According to vdW-DF-C09, the (11-20) surface plane of PdNiAuIn₂ intermetallic [No. 156] (6.5 Å thin film) (remark: doubtful: it includes the strain energy of another functional's geometry) has an E_surf of 1.35 J m⁻².

According to BLYP+D3(BJ), ordered Mg₀.₅Cd₀.₅Te(110) [No. 26] (15.8 Å thin film) has a valence band maximum below the vacuum level of 5.26 eV.

According to r2SCAN+D3(BJ), a free-standing 2D crystal of ZrTiSe₂Te₂ [No. 6] (1L) has a ΔH_f of -1.07 eV atom⁻¹.

At the DFT (PBEsol) level, the (110) surface plane of gadolinium rhodium silicide (GdRhSi) [No. 62] (7.3 Å thin film) shows an E_surf of 1.90 J m⁻².

At the HISS level, a thin (11-20)-oriented layer of CaPtAl₂ intermetallic (roughly 9 angstroms thick, using the ordered phase's crystallographic axes, outermost aluminum atoms replaced by magnesium) shows a DOS near E_F (about ±0.2 eV) of 0.430 states/eV per atom.

According to DFT (r2SCAN), an In substitutional on Ag (In_{Ag}) in AuAg₂Sn intermetallic [No. 123] (site fraction 1/16) (remark: doubtful) has an energy of substitution of 0.08 eV.

At the MACE-MPA-0+D3(BJ) (machine-learned potential) level, CaTa₂O₆ (calcium metatantalate) [No. 12] (remark: without LO-TO splitting) shows a highest phonon wavenumber at q = 0 (without LO–TO splitting) of 821 cm^-1.

At the hybrid DFT (HSE06) level, PbSe (lead monoselenide) [No. 194] shows a volume per atom of 29.5 Å³/atom. Experiment gives PbSe (Fm-3m) a volume of 28.71 Å³/atom (diffraction).

According to r2SCAN+SOC, La substituting for Ca (site 2 of 3) in SrCa6Mg2 [P4/mmm] (1 in 24) (remark: doubtful: it includes the strain energy of another functional's geometry) has an energy of substitution of 0.30 eV.

At the optB88-vdW level, the (001) surface plane of GaVO₄ (gallium orthovanadate) [No. 12] (6.2 Å thin film) shows an electron affinity (EA) of 4.65 eV.

According to DFT (r2SCAN), indium gallium aluminum phosphide (InGa₂Al₃P₆) [No. 115] has a unit-cell parameter a of 3.914 Å and a unit cell dimension c of 16.64 Å.

According to DFT (PBEsol), a neutral missing Al atom (v_{Al}) (next to 4 Cu) in Pt₃Cu₂Al₁₀ intermetallic [No. 139] (pure-element reservoirs, 30-atom supercell) has an energy of formation of 2.30 eV.

According to PET-MAD-S 1.6 (machine-learned potential), the (001) surface plane of Pd₈AuIn₂ intermetallic [No. 12] (12.1 Å thin film) has an E_surf of 1.50 J m⁻².

According to DFT (PBEsol), Cd₄ZnSTe₄(100) [No. 44] (8.9 Å thin film) (remark: doubtful: the cells may differ in a second way, such as a distortion that only some of them made, so their differences needn't come from the stated change) has an E_surf of 0.28 J m⁻².

According to hybrid DFT (HSE06), Au substituting for Mg (site 2 of 3) in Mg3HgZn2S6 [Cm] (1 in 9) has an energy of substitution of 4.51 eV.

According to hybrid DFT (HSE06), a neutral missing Pt atom (v_{Pt}) (site 2 of 4) in Ta₂Pt₉Al intermetallic [No. 123] (24-atom supercell) has a DOS near E_F (about ±0.4 eV) of 0.373 states/eV per atom.